{"formula": "BiPd", "sg": "P63/mmc", "case": "neutral H interstitial, 32-atom cell", "xc": "DFT (PBEsol)", "density of states within about 0.4 eV of the Fermi energy [states/eV per atom]": 0.459}
{"formula": "HfVO4", "sg": "Cmmm, orthorhombic", "xc": "PET-OMat-S (machine-learned potential)", "volume per atom [A^3/atom]": 11.5}
{"formula": "ZrSnTe4", "sg": "P2/m, monoclinic", "case": "2D sheet, 2 layers", "xc": "rev-vdW-DF2", "WF [eV]": 5.44}
{"formula": "PtPdGeSi", "sg": "Pmc21, orthorhombic", "xc": "DFT (r2SCAN)", "remark": "doubtful: it includes the strain energy of another functional's geometry", "E_f [eV atom⁻¹]": -0.50}
{"formula": "Sc2GeSiO7", "sg": "Cm, monoclinic", "xc": "SevenNet-0+D3(BJ) (machine-learned potential)", "polycrystalline shear modulus in the Voigt-Reuss-Hill approximation [GPa]": 56.31, "E_Hill [GPa]": 149.0, "frequency of the highest optical mode at Γ in the computed cell [cm-1]": 1054, "ν_H": 0.323, "longitudinal sound velocity v_l (polycrystalline) [km/s]": 7.549, "polycrystalline transverse sound velocity [km/s]": 3.863}
{"formula": "demicheleite-(I) (BiSI)", "sg": "Pnma, orthorhombic", "case": "(010) face, 8.3 Å film", "xc": "DFT (PBE)", "electron affinity (EA) [eV]": 3.81, "measured": "BiSI (Pnma): electron affinity 4.3 eV (film, nanostructure, UPS ionisation energy minus optical gap)"}
{"formula": "MgS", "sg": "P63mc, hexagonal", "case": "(10-10) face, 10.3 Å film", "xc": "PET-OMat-S (machine-learned potential)", "surface energy per unit area [J/m^2]": 0.65}
{"formula": "MnP-type WP", "sg": "Pnma", "case": "neutral H interstitial, 32-atom cell, P-rich", "xc": "PET-OMAD-S (machine-learned potential)", "energy of formation [eV]": 0.82}